Calculated properties

- cubic ZrSiO₄ [F4̄3m], (110) biaxial strain, ε∥ = -1.5%, ε⊥ = 0: rigid-ion Morse (force field) frequency of the lowest Γ-point optical mode (negative values denote imaginary frequencies) -89.25 1/cm
- chalcopyrite CuInS₂: PBE+D3(BJ) mean atomic volume 21 Å^3/atom; vs experimental value: volume 21.04 Å³/atom (diffraction)